At the hybrid DFT (HSE06) level, BiAuRb₂ (space group Cmcm) shows a calculated least direct gap of 1.47 eV.

At the hybrid DFT (HSE06) level, PaCsSe₃ (space group P6₃/mmc) shows a calculated least direct gap of 1.47 eV.

According to hybrid DFT (HSE06), PbNa₂S₂ (space group Pbcn) has a calculated least direct gap of 2.73 eV.

As measured, Ga2ZnGeN4 (alloy, P63mc) has a band gap of 3.02 eV. According to DFT (PBE), Ga₂ZnGeN₄ (space group Pmn2₁) has a calculated least direct gap of 1.69 eV.

Experimentally, PuF4 (monoclinic, ZrF4 type, C2/c) has a density of 7 g/cm³. At the hybrid DFT (HSE06) level, PuF₄ (space group P4̄2₁c) shows a calculated least direct gap of 3.67 eV and a density of 7.91 g/cm³.

According to PBE0, Rb₂PoF₆ (space group I4/m) has a calculated least direct gap of 7.17 eV and a density of 3.22 g/cm³.

According to hybrid DFT (HSE06), CdSr₂As₂ (space group Cmc2₁) has a calculated least direct gap of 1.20 eV.

At the r2SCANh level, BeClF (space group P21/c) shows a calculated least direct gap of 7.99 eV, a density of 1.82 g/cm³ and an energy above competing phases of 9 meV/atom.

According to hybrid DFT (HSE06), InNaTe₂ (space group I4̄2d) has a calculated least direct gap of 2.12 eV.

At the r2SCAN+rVV10 level, Cu₅O₈Se₂Cl₂ (space group P1̄) shows a calculated least direct gap of 1.09 eV.

According to DFT (PBE), Sm4O4BrCl3 (space group P4mm) (remark: 4f levels left out) has a calculated least direct gap of 4.85 eV.

According to hybrid DFT (HSE06), Pt₂TeI₆ (space group P1̄) has a calculated least direct gap of 1.42 eV.

According to hybrid DFT (HSE06), NiRb₂Br₆ (space group P2₁/m) has a calculated least direct gap of 3.24 eV.

According to hybrid DFT (HSE06), Rb2Ac3AsS4 (space group R-3m) has a calculated least direct gap of 2.15 eV.

According to DFT (r2SCAN), Gd₂BaO₄ (space group Pnma) has a calculated least direct gap of 3.66 eV.

At the hybrid DFT (HSE06) level, LiGaSi2O6 (space group C2/c) shows a calculated least direct gap of 6.67 eV.

At the r2SCAN0 level, RaBa2Cl6 (space group Immm) shows a calculated least direct gap of 7.83 eV, a density of 3.91 g/cm³ and an energy above competing phases of 2 meV/atom.

According to r2SCAN+U, FeRbO₂ (space group Ima2) has a calculated least direct gap of 3.74 eV.

At the hybrid DFT (HSE06) level, SrKCl₃ (space group R3c) shows a calculated least direct gap of 6.71 eV.

At the HSEsol level, WCd₂MgO₆ (space group C2/m) shows a calculated least direct gap of 3.98 eV, a density of 7.83 g/cm³ and an energy above competing phases of 27 meV/atom.

At the hybrid DFT (HSE06) level, BiAsO₄ (space group I4₁/a) shows a calculated least direct gap of 4.55 eV.

At the hybrid DFT (HSE06) level, BaRaBr₄ (space group P4/mmm) shows a calculated least direct gap of 5.62 eV.

At the DFT (r2SCAN) level, Mn₂Co₂OS₃ (space group C2) shows a calculated least direct gap of 0.91 eV.

According to r2SCAN+U, FeCuRb₂F₆ (space group I4/mmm) has a calculated least direct gap of 0.60 eV.